| Crystal | Space group | Case | Method | Remark | Result | experiment |
|---|---|---|---|---|---|---|
| Ba2ZrHfO6 | P4/mmm | - | PBEsol | - | theoretical Eg^dir 3.354 eV | - |
| GeSiO4 | F-43m | - | PBEsol | doubtful | lattice parameter along the a axis 7.741 Å | - |
| Fe2Ni4GeSi | P4/mmm | +2% biaxial strain in (001), no Poisson relaxation | LDA | - | average nearest-neighbor distance ⟨dNN⟩ 2.472 Å; shortest Fe nearest-neighbour distance 2.456 Å; longest Fe–neighbour distance in the first coordination sphere 2.525 Å | - |
| Mn3ZnF8 | P-42m | uniaxial strain ∥ [001]: +1.2% | PBEsol | doubtful | theoretical band gap 1.68 eV | - |
| HfNb4C2N3 | R3m | at 8 GPa | PBEsol | - | ΔV/V -2.429 % | - |
| CuAlO2 | P3m1 | - | SevenNet-0 (machine-learned potential) | without LO-TO splitting | highest optical phonon frequency at Γ 818 1/cm | CuAlO2 (delafossite, R-3m): highest zone-centre phonon = 767 cm⁻¹ (powder, Raman spectroscopy) |
| wurtzite-derived MgGeN2 | - | -2.25% biaxial strain in (001), no Poisson relaxation | PBEsol+D3 | - | electron effective mass m* 0.25 m_e | - |
| cubic perovskite SrCoO3 | Pm-3m | under biaxial strain of -3% in the (001) plane | PBE | - | net spin moment 0.51 μB/atom | SrCoO3 (Pm-3m): net moment = 0.5 μB/atom (on a bulk sample) |
| NbWO4 | Cmmm | under biaxial strain of +1.6% in the (001) plane | PBE | - | longest W–neighbour distance in the first coordination sphere 2.064 Å; lattice strain perpendicular to the (001) planes -1.134 % | - |
| Ru8N5 | P4/mmm | - | PBE | - | average DOS within approximately ±0.4 eV of the Fermi level 1.167 states/eV per atom | - |
| 2H-MoTe2 | - | under biaxial strain of -1.5% in the (0001) plane | HSE06@PBE | - | theoretical Eg^dir 1.562 eV | MoTe2 (P63/mmc): smallest direct gap = 1.06 eV (roughly, as the A exciton's energy, at an unstated temperature, by spectroscopic ellipsometry, on exfoliated multilayer flakes) |
| Hf4AuAgAl6 | C2/m | under biaxial strain of -1% in the (001) plane | MACE-MPA-0 (machine-learned potential) | - | V/N 17.4 Å³ per atom | - |